Calculated properties

compound & space group & case & functional & remark & result & experiment \\
\hline
TaWS2Se2 & P3m1 & - & r²SCAN+D3(BJ) & - & D$_{calc}$ 8.137 g/cm^3; nearest-neighbor distance averaged over all atoms 2.488 Å; lattice parameter along the a axis 3.308 Å; cell length c 25.28 Å; average Ta-site bond length (6 nearest neighbors) 2.537 Å & - \\
Na3As-type Li$_{3}$P & - & - & GGA-PBE & - & D$_{calc}$ 1.470 g/cm^3; nearest-neighbor distance averaged over all atoms 2.475 Å; lattice parameter along the a axis 4.228 Å; cell length c 7.555 Å; average P-site bond length (11 nearest neighbors) 2.622 Å & density = 1.43 g/cm³ (hexagonal), a = 4.273, c = 7.595 Å (Na3As type) \\
nickeline (NiAs) & P6$_{3}$/mmc, no. 194 & - & GGA-PBEsol & - & D$_{calc}$ 7.949 g/cm^3; nearest-neighbor distance averaged over all atoms 2.423 Å; lattice parameter along the a axis 3.606 Å; cell length c 4.958 Å; average Ni-site bond length (8 nearest neighbors) 2.437 Å & density = 7.78 g/cm³ (nickeline, from specific gravity), a = 3.6, c = 5.01 Å (NiAs type) \\
TiNiGePb & Pmn2$_{1}$, no. 31 & - & r²SCAN & - & D$_{calc}$ 8.716 g/cm^3; nearest-neighbor distance averaged over all atoms 2.568 Å; lattice parameter along the a axis 4.134 Å; lattice parameter b 6.644 Å; cell length c 5.359 Å; average Pb-site bond length (9 nearest neighbors) 3.183 Å & - \\
ScTi3N4 & Pm-3m & -1% biaxial strain in the (001) plane & GGA-PBE & - & D$_{calc}$ 5.165 g/cm^3; nearest-neighbor distance averaged over all atoms 2.132 Å; d$_{min}$(N–first shell) 2.132 Å; largest N–ligand distance in the first coordination shell 2.163 Å; out-of-plane strain normal to (001) 0.422 % & - \\
cubic SrSnO3 & Pm-3m & - & GGA-PBE & - & D$_{calc}$ 6.072 g/cm^3; nearest-neighbor distance averaged over all atoms 2.227 Å; lattice parameter along the a axis 4.112 Å; minimum Sn–neighbor distance d$_{min}$ 2.056 Å & SrSnO3 (perovskite, Pnma): density = 6.434 g/cm³ (from unit-cell volume) \\
ordered Hf$_{0.25}$Ti$_{0.75}$O$_{2}$ & Immm, no. 71 & - & GGA-PBE & - & D$_{calc}$ 5.568 g/cm^3; nearest-neighbor distance averaged over all atoms 1.971 Å; lattice parameter along the a axis 6.629 Å; lattice parameter b 6.669 Å; cell length c 12.14 Å & - \\
ScIn$_{2}$AlO$_{6}$ & R3, no. 146 & R3 ordered phase, 46% dissimilar pairs & GGA-PBEsol & - & D$_{calc}$ 5.860 g/cm^3; nearest-neighbor distance averaged over all atoms 1.989 Å; lattice parameter along the a axis 5.276 Å; cell length c 28.04 Å & - \\
ZnSiO$_{3}$ & Ibam, no. 72 & C2/c symmetry prior to optimization & GGA-PBEsol & - & D$_{calc}$ 3.351 g/cm^3; nearest-neighbor distance averaged over all atoms 1.689 Å; lattice parameter along the a axis 9.351 Å; lattice parameter b 10.91 Å; cell length c 5.497 Å; minimum Zn–neighbor distance d$_{min}$ 1.937 Å & ZnSiO3 (ilmenite, R-3): density = 5.253 g/cm³ (X-ray density, powder X-ray diffraction) \\
CoAl & R-3m & spins alternating (0001) planes & GGA-PBE & - & D$_{calc}$ 5.767 g/cm^3; nearest-neighbor distance averaged over all atoms 2.494 Å & Co0.4989Al0.4989 (alloy, B2, Pm-3m): density = 6000 kg/m³ (polycrystal) \\
ordered InP$_{0.5}$Sb$_{0.5}$ & P3m1, no. 156 & P3m1 ordered phase, 12% dissimilar pairs & r²SCAN & - & D$_{calc}$ 5.236 g/cm^3; nearest-neighbor distance averaged over all atoms 2.662 Å; lattice parameter along the a axis 4.396 Å; cell length c 28.98 Å & - \\
Fe$_{2}$GaSb & Pmn2$_{1}$, no. 31 & - & GGA-PBEsol & - & D$_{calc}$ 8.564 g/cm^3; nearest-neighbor distance averaged over all atoms 2.465 Å; lattice parameter along the a axis 3.987 Å; lattice parameter b 5.784 Å; cell length c 5.099 Å; average Fe-site bond length (10 nearest neighbors) 2.615 Å & - \\
β-FePO$_{4}$ & - & - & r²SCAN & not the ground state & D$_{calc}$ 2.620 g/cm^3; nearest-neighbor distance averaged over all atoms 1.580 Å; lattice parameter along the a axis 5.317 Å; cell length c 11.71 Å; minimum Fe–neighbor distance d$_{min}$ 1.849 Å & a = 5.17, c = 11.37 Å (hexagonal); FePO4 (α, P3121): density = 3.05 g/cm³ \\
ordered CdS$_{0.5}$Se$_{0.5}$ & R3m, no. 160 & R3m ordered phase, 38% dissimilar pairs & GGA-PBE & - & D$_{calc}$ 4.996 g/cm^3; nearest-neighbor distance averaged over all atoms 2.603 Å; lattice parameter along the a axis 4.288 Å; cell length c 84.12 Å & - \\
alpha-GeSe & Pnma, no. 62 & - & r²SCAN+rVV10 & - & D$_{calc}$ 5.295 g/cm^3; nearest-neighbor distance averaged over all atoms 2.556 Å; lattice parameter along the a axis 11.00 Å; lattice parameter b 3.801 Å; cell length c 4.550 Å; average Se-site bond length (3 nearest neighbors) 2.559 Å & density = 5.6 g/cm³ (orthorhombic, 298 K), a = 10.833, b = 3.836, c = 4.395 Å (orthorhombic alpha-GeSe, single crystal, 250.7 K, Pnma setting, single-crystal XRD, on the paper's own axes) \\
TiTa$_{2}$NbAl$_{8}$ & Imm2, no. 44 & - & GGA-PBEsol & - & D$_{calc}$ 6.304 g/cm^3; nearest-neighbor distance averaged over all atoms 2.706 Å; lattice parameter along the a axis 3.919 Å; lattice parameter b 3.936 Å; cell length c 24.54 Å; average Nb-site bond length (12 nearest neighbors) 2.848 Å & - \\